Q: What does PBEsol give for Rb3Ge3Br2ClI6 [No. 8] (biaxial ε_∥ = +0.75%, (001) plane)?
A: The CBM effective mass is 0.11 m_0.

Task: estimate the PBEsol result for CaVCrO4 [Imma].
Answer: magnetic moment per atom 0.1 μ_B/atom

Task: estimate the GFN1-xTB (tight binding) result for C [No. 69] (sheared by +4.5% between the [010] and [001] axes).
Answer: lowest Γ-point phonon frequency excluding acoustic modes (imaginary reported as negative) 764.9 1/cm

Task: estimate the r²SCAN result for hexagonal GaP.
Answer: elastic constant C33 198.8 GPa, elastic constant C44 45.28 GPa, Poisson's ratio ν_H in the Hill approximation 0.246, calculated Vickers hardness (empirical relation) 8.350 GPa, polycrystalline longitudinal sound velocity 6.350 km/s and isotropic aggregate V_S 3.687 km/s
Measurements on GaP (F-43m) find a Poisson's ratio of 0.244 (isotropic average of measured elastic constants), a longitudinal speed of sound of 6.33 km/s and a transverse speed of sound of 3.75 km/s. Measurements on GaP (zincblende, F-43m) find a Knoop hardness of 964 kgf/mm².